First-principles data

trigonal CoPd (space group #156) | r2SCAN | magnetization M: 1.15 μB/atom; vs observed: CoPd (Fm-3m): saturation moment per atom 1.16 μB (extrapolated to 0 K and infinite field, magnetic induction)
Bi2FeAlO6 (space group R3) | PBE | magnetization M: 0.50 μB/atom
Ti3VO8 (space group C2/m), +3% uniaxial strain along [010] | PBE | magnetization M: 0.08 μB/atom
orthorhombic MnTe (space group #63), +2.4% uniaxial deformation along [010], cell otherwise fixed | rev-vdW-DF2 | magnetization M: 0.00 μB/atom
orthorhombic KNaNiF₄ (space group #42), -1% (001) biaxial strain | r2SCAN | magnetization M: 0.00 μB/atom
monoclinic Fe₄PtNi₅ (space group #10), -1.5% (100) biaxial strain | PBE | magnetization M: 1.41 μB/atom
filled skutterudite LaFe₄Sb₁₂ | PBE | magnetization M: 0.06 μB/atom
Ba2FeNbO6 (space group P4/mmm), +2.4% uniaxial strain along [001] | r2SCAN (remark: not the ground state) | magnetization M: 0.47 μB/atom
tetragonal BaMnPb₂ (space group #139) | LDA | magnetization M: 0.00 μB/atom
orthorhombic CrFe₂ (space group #69) | r2SCAN | magnetization M: 0.00 μB/atom
tetragonal LiPbTiH₆ (space group #119) | PBE | magnetization M: 0.07 μB/atom
tetragonal Gd₂FeGa₇ (space group #99) | PBE+U | magnetization M: 1.28 μB/atom
L10 FePt (space group #123), +0.5% (001) biaxial strain | PBEsol | magnetization M: 1.61 μB/atom; vs observed: unstrained FePt (P4/mmm): net moment 1.7 μB/atom
tetragonal BaMnSb₂ (space group #139), +1% (001) biaxial strain | HSE06 | magnetization M: 0.00 μB/atom
tetragonal GdAu₉Si₂ (space group #141) | PBE+U | magnetization M: 0.00 μB/atom
cubic Mn₂Ta₂O₇ (space group #227), -0.8% (001) biaxial strain | PBE (remark: not the ground state) | magnetization M: 0.91 μB/atom
CdCl2-type MnCl₂ | rSCAN (remark: not the ground state) | magnetization M: 1.67 μB/atom
trigonal FeNi (space group #156) | SCAN | magnetization M: 1.71 μB/atom; vs observed: Fe0.5Ni0.5 (alloy, Fm-3m): saturation moment per atom 1.56 μB (single crystal, 300 K, disordered, volume magnetization)
CaCu3Cr4O12 (space group Im-3) | r2SCAN | magnetization M: 0.25 μB/atom
orthorhombic Fe₄PtNi₃ (space group #65) | PBE | magnetization M: 1.63 μB/atom
cubic TiCo (space group #221) | PBEsol (remark: doubtful) | magnetization M: 0.37 μB/atom
Li2MnCr3O8 (space group P63mc) | PBE | magnetization M: 0.79 μB/atom
orthorhombic MoFeB (space group #69), +2% (001) biaxial strain | PBE | magnetization M: 0.00 μB/atom
monoclinic Li₂CeYSe₄ (space group #12) | PBEsol (remark: doubtful: the smearing may have much effect on the result) | magnetization M: 0.12 μB/atom